{"compound": "ordered Mg₀.₅Zn₀.₅O", "space_group": "No. 12", "system": "gallium at the zinc position (site 1 of 2), 1/9 substitution", "method": "GGA-PBE", "lattice constant a [angstrom]": 13.31, "lattice constant b [angstrom]": 3.056, "lattice parameter c [angstrom]": 6.086, "average of the 6 shortest interatomic distances from the doping site [angstrom]": 2.085, "relative variation of the volume per atom [%]": 1.454}
{"compound": "GeSi₃C₃Sn", "space_group": "No. 156", "method": "revPBE", "density of electronic states g(E) within roughly 0.2 eV on either side of the Fermi level [states/eV per atom]": 0.133}
{"compound": "alpha-Bi₂SeO₅", "system": "neutral oxygen interstitial, 32-atom cell, chemical potentials of the pure elements", "method": "r2SCAN+D4", "defect formation energy [eV]": -0.5}
{"compound": "ZrGe₂O₆", "space_group": "No. 21", "method": "GGA-PBE", "electron effective mass [mₑ]": 0.83}
{"compound": "VTa₂N₃", "space_group": "No. 189", "method": "GGA-PBEsol", "remark": "without LO-TO splitting", "top zone-centre optical mode [1/cm]": 722}
{"compound": "ZnTe (zinc telluride)", "system": "(110) face, 4.4 Å thick", "method": "GGA-PBEsol", "electron affinity χ [eV]": 2.9, "expt.": "ZnTe (F-43m): electron affinity 3.5 eV (approximate value)"}
{"compound": "GeSb₂Te₄ (GST-124)", "space_group": "No. 166", "method": "GGA-PBEsol", "enthalpy of formation [eV per atom]": 0.0, "expt.": "formation enthalpy -79.14 kJ/mol (layered tetradymite-like, 298 K, silver-saturated, extrapolated from 455-505 K, EMF of galvanic cells)"}
{"compound": "monoclinic HfO2", "space_group": "P21/c", "system": "(001) surface, 5.2 Å film", "method": "HSE06@PBE", "electron affinity χ [eV]": 2.3, "expt.": "HfO2 (phase not stated): electron affinity 2.7 eV"}
{"compound": "CrSr₃N₃", "space_group": "No. 176", "system": "indium at the chromium position, 1/4 substitution", "method": "GGA-PBE", "density of electronic states g(E) within roughly 0.4 eV on either side of the Fermi level [states/eV per atom]": 0.203, "electron spin polarization in an energy window around EF [%]": 12.59, "net spin magnetisation per cell [μ_B]": 0.963, "largest local spin magnetic moment μ_spin [μ_B]": 0.059}
{"compound": "LaSO", "space_group": "No. 64", "system": "(110) face, 5.4 Å thick", "method": "GGA-PBE", "remark": "doubtful: it includes the strain energy of another functional's geometry", "surface energy per unit area [J/m^2]": 0.9}
{"compound": "Al₂FeCr", "space_group": "No. 123", "system": "tungsten at the chromium position, 1/8 substitution", "method": "r²SCAN", "remark": "doubtful", "density of electronic states g(E) within roughly 0.4 eV on either side of the Fermi level [states/eV per atom]": 0.473, "electron spin polarization in an energy window around EF [%]": 7.38, "net spin magnetisation per cell [μ_B]": 1.227, "largest local spin magnetic moment μ_spin [μ_B]": 3.325}
{"compound": "BVS₄", "space_group": "No. 82", "system": "(100) face, 5.0 Å thick", "method": "GGA-PBE", "electron affinity χ [eV]": 5.4}
{"compound": "AlInGa4As6", "space_group": "Cm", "method": "GGA-PBEsol", "calculated max. energy gap near EF [eV]": 0.461, "calculated highest occupied to lowest unoccupied eigenvalue gap [eV]": 0.461}
{"compound": "CdSiCTe", "space_group": "No. 160", "system": "(112̄0) face, 7.8 Å thick", "method": "DFT-LDA", "electron affinity χ [eV]": 4.7}
{"compound": "Li2BaSrH6", "space_group": "P4/mmm", "system": "O substituting for H (site 3 of 3), 8.33% O", "method": "GGA-PBE", "remark": "doubtful", "net spin magnetisation per cell [μ_B]": 0.497, "largest local spin magnetic moment μ_spin [μ_B]": 0.178}
{"compound": "Sn₂PbO₃", "space_group": "No. 11", "system": "ultrathin sheet, 2 ML", "method": "rev-vdW-DF2", "avg. NN distance rNN [angstrom]": 2.207, "distance between the outermost atomic planes [angstrom]": 7.468, "mean interlayer distance [angstrom]": 5.010}
{"compound": "Mg₃S₂Se", "space_group": "No. 156", "system": "gold at the magnesium position (next to 3 S and 1 Se), 1/12 substitution", "method": "HSEsol", "calculated highest occupied to lowest unoccupied eigenvalue gap [eV]": 0.000}
{"compound": "Zn₃TeO₆ (trizinc tellurate)", "space_group": "No. 146", "system": "iron at the zinc position (site 1 of 3), Fe doping level: 8.33%", "method": "r²SCAN", "net spin magnetisation per cell [μ_B]": 4.074, "largest local spin magnetic moment μ_spin [μ_B]": 3.522}
{"compound": "Ru₃PbO₈", "space_group": "No. 65", "system": "neutral oxygen interstitial, 24-atom cell, chemical potentials of the pure elements", "method": "optB88-vdW", "defect formation energy [eV]": 0.8}
{"compound": "HfSn2S5Se", "space_group": "Cm", "method": "vdW-DF-cx", "calculated bandgap energy [eV]": 0.6}
{"compound": "β-Si3N4", "space_group": "P63/m", "system": "(0001) surface, 7.3 Å film", "method": "WC", "remark": "doubtful: it includes the strain energy of another functional's geometry", "surface energy per unit area [J/m^2]": 3.0, "expt.": "Si3N4 (phase not stated): mean surface energy 1.8 J/m² (powder, clean, not oxidised)"}
{"compound": "PdSeS", "space_group": "No. 14", "system": "neutral palladium vacancy (site 1 of 2), 24-atom cell, chemical potentials of the pure elements", "method": "GGA-PBEsol", "defect formation energy [eV]": 1.6}
{"compound": "GeO2", "space_group": "Pa-3", "system": "neutral Ge vacancy, 24-atom cell", "method": "GGA-PBE", "net spin magnetisation per cell [μ_B]": 4, "largest local spin magnetic moment μ_spin [μ_B]": 0.359}
{"compound": "ordered W₀.₅Mo₀.₅STe", "system": "ultrathin sheet, biaxially strained in-plane by +2.4%", "method": "optB86b-vdW", "electron affinity χ [eV]": 4.1}
{"compound": "GaN (gallium mononitride)", "system": "neutral nitrogen vacancy, supercell size: 36 atoms", "method": "GGA-PBE", "remark": "doubtful", "net spin magnetisation per cell [μ_B]": 0.420, "largest local spin magnetic moment μ_spin [μ_B]": 0.034}
{"compound": "pyrite-type platinum diarsenide", "method": "PET-OMat-S (machine-learned potential)", "bulk elastic modulus [GPa]": 139, "expt.": "bulk modulus 224 GPa (cubic pyrite, powder, synchrotron X-ray diffraction in diamond anvil cell)"}
{"compound": "ZrSe₂ (zirconium(IV) selenide)", "system": "hafnium at the zirconium position in a sheet, 1/12 substitution", "method": "GGA-PBEsol", "calculated max. energy gap near EF [eV]": 0.701, "calculated highest occupied to lowest unoccupied eigenvalue gap [eV]": 0.701}
{"compound": "Al₂GaPAs₂", "space_group": "No. 44", "system": "(010) face, 18.0 Å thick", "method": "PET-OMAD-S (machine-learned potential)", "surface energy per unit area [J/m^2]": 0.8}
{"compound": "zinc-blende Si₀.₅Ge₀.₅", "space_group": "No. 216", "system": "(110) face, slab thickness 4.0 Å, H-passivated", "method": "r²SCAN", "centre-to-centre vertical distance between the film's highest and lowest atoms other than hydrogen [angstrom]": 1.917, "minimum pair distance r_min (H atoms omitted) [angstrom]": 2.378}
{"compound": "NbV3O8", "space_group": "Pmm2", "method": "GGA-PBEsol", "lattice constant a [angstrom]": 3.854, "lattice constant b [angstrom]": 5.994, "lattice parameter c [angstrom]": 8.593}
{"compound": "Ni (nickel)", "system": "(111) face, 8.0 Å thick", "method": "GGA-PBEsol", "net magnetic moment μ [Bohr magnetons per atom]": 0.6}
{"compound": "PtSn4-type Sn₄Ir", "method": "GGA-PBE", "lattice constant a [angstrom]": 6.436, "lattice constant b [angstrom]": 11.70, "lattice parameter c [angstrom]": 6.348, "mass density [g/cc]": 9.269, "avg. NN distance rNN [angstrom]": 2.782, "shortest nearest-neighbor distance [angstrom]": 2.782}